DFT results

We ran r2SCAN+rVV10 on C5 Ge1 Sn6 (space group R3, rhombohedral) and found that its theoretical minimum direct band gap is 0.364 eV.
We ran PW91 on Hf1 O3 Sr1 (space group Imma, orthorhombic) and found that its theoretical minimum direct band gap is 4.083 eV. Experimentally, Hf1 O3 Sr1 (Pnma) has a band gap of 6.1 eV (film, spectroscopic ellipsometry).
When As1 Ga1 In1 P1 (space group Pmm2, orthorhombic) is calculated with rSCAN, the theoretical minimum direct band gap is 0.477 eV.
When O2 Ti1 (space group Fd-3m, cubic) (-2.4% uniaxial strain along [001], other dimensions held) is calculated with GW (G0W0 from PBE), the theoretical minimum direct band gap is 5.485 eV. As measured, unstrained O2 Ti1 (anatase, I41/amd) has a smallest direct gap of 3.5 eV.
When Ga1 In1 S1 Se1 (space group P-6m2, hexagonal) is calculated with HSEsol, the theoretical minimum direct band gap is 1.105 eV.
When O6 Sn1 Te2 (space group Pa-3, cubic) is calculated with B3LYP, the theoretical minimum direct band gap is 5.278 eV.
We ran GGA-PBEsol on ordered Na0.6Li0.4F (space group R-3m, rhombohedral) (+3% uniaxial strain along [0001]) and found that its theoretical minimum direct band gap is 6.656 eV.
When In1 O3 Sc1 (space group R32, rhombohedral) (at 6 GPa) is calculated with LDA, the theoretical minimum direct band gap is 3.234 eV.
When Ag1 Cl2 Cu1 (space group P3m1, trigonal) (+1.2% biaxial strain in the (0001) plane) is calculated with HSE06, the theoretical minimum direct band gap is 2.070 eV.
We ran PBE0@PBE on ordered Hf0.75Zr0.25O2 (space group P-42m, tetragonal) (+1% biaxial strain in the (001) plane) and found that its theoretical minimum direct band gap is 7.028 eV.
We ran LDA on a 2D sheet of S6 Sn2 Zr1 and found that its theoretical minimum direct band gap is 0.848 eV.
When Sn2Pt2S7Se (space group P3m1) (-0.75% biaxial strain in the (0001) plane) is calculated with HSE06@PBE (remark: doubtful: the step to a band edge, which was taken from another method's bands, may not hold here), the theoretical minimum direct band gap is 1.966 eV.
We ran GGA-PBE on ordered CdSe0.25Te0.75 (space group Pmm2, orthorhombic) and found that its theoretical minimum direct band gap is 0.440 eV.
When ordered Ge0.25Si0.75 (space group R3m, rhombohedral) is calculated with HSE06@PBE, the theoretical minimum direct band gap is 1.792 eV.
We ran PBE+D3(BJ) on CdZn4Se5 (space group I-4m2) and found that its theoretical minimum direct band gap is 1.178 eV. Experiment gives Cd0.2Zn0.8Se (alloy, zincblende, F-43m) a band gap of 2.37 eV (film, 300 K, spectroscopic ellipsometry).
When 4H-SnS2 (space group P6_3mc, hexagonal) is calculated with PBE+D3(BJ), the theoretical minimum direct band gap is 1.443 eV. In the lab, SnS2 (CdI2 type, P-3m1) shows a smallest direct gap of 2.88 eV (single crystal, forbidden direct transitions, optical absorption).
When 3C-SiC (space group F-43m, cubic) (+2% uniaxial strain along [001]) is calculated with GLLB-SC, the theoretical minimum direct band gap is 5.526 eV. As measured, unstrained SiC (3C, F-43m) has a smallest direct gap of 6.0 eV (298 K).
We ran MS2 on Lu1 N3 Y2 (space group P-3m1, trigonal) and found that its theoretical minimum direct band gap is 0.759 eV.
When rock-salt PbTe (space group Fm-3m) is calculated with HSE06, the theoretical minimum direct band gap is 1.075 eV. Measurements on it find a smallest direct gap of 0.32 eV (rocksalt, 300 K, direct).
We ran HSE06@PBE on 2H-MoTe2 (space group P63/mmc) (+1% uniaxial strain along [11-20]) and found that its theoretical minimum direct band gap is 1.370 eV. In experiments on unstrained MoTe2 (P63/mmc), the smallest direct gap is 1.06 eV (spectroscopic ellipsometry).
When In6AlPAs6 (space group Cm) is calculated with r²SCAN, the theoretical minimum direct band gap is 0.461 eV.
When NaI (space group Fm-3m) (-1% biaxial strain in the (111) plane) is calculated with AM05, the theoretical minimum direct band gap is 3.646 eV. Measurements on unstrained NaI (Fm-3m) find a band gap of 5.9 eV.
When As1 B2 Ga2 N3 (space group Pmm2, orthorhombic) (at 4 GPa) is calculated with LDA, the theoretical minimum direct band gap is 0.509 eV.
When Au1 Cu1 Ga2 O4 (space group P-6m2, hexagonal) is calculated with GGA-PBEsol, the theoretical minimum direct band gap is 1.378 eV.